Computed values

At the HSE06 level, NaLi2TcO4 (sodium lithium technetium oxide) in #121 shows a calculated min. direct gap of 3.12 eV.
According to HSE06, C30H24Cl6N4O8Zn2 in #2 has a calculated min. direct gap of 2.90 eV and a calculated electronic band gap E_g with SOC included of 2.89 eV.
According to HSE06, GaPO4 in #9 has a calculated min. direct gap of 6.75 eV and a calculated electronic band gap E_g with SOC included of 6.57 eV. As measured, GaPO4 (P3121) has a band gap of 7.1 eV.
According to HSE06, C2H5Cl in #14 has a calculated min. direct gap of 7.22 eV and a calculated electronic band gap E_g with SOC included of 7.18 eV.
According to HSE06, SrTeS3 in #11 has a calculated min. direct gap of 0.97 eV, a calculated electronic band gap E_g with SOC included of 0.91 eV and a calculated minimum vertical band gap in the presence of SOC of 0.91 eV.
According to HSE06, tetragonal TlS in #140 has a calculated min. direct gap of 1.48 eV, a calculated electronic band gap E_g with SOC included of 1.04 eV and a calculated minimum vertical band gap in the presence of SOC of 1.24 eV. In experiments on it, the band gap is 0.9 eV. In experiments on TlS (TlS II, α-NaFeO2 type, R-3m), the optical gap is 1.0 eV (298 K, metastable high-pressure phase, measured at ambient pressure; approximate, ±0.1 eV, optical absorption).
At the HSE06 level, KFe2VCl8 (potassium iron vanadium chloride) in #2 shows a calculated min. direct gap of 1.92 eV.
At the HSE06 level, BaCoBr4 (barium cobalt bromide) in #141 shows a calculated min. direct gap of 4.36 eV.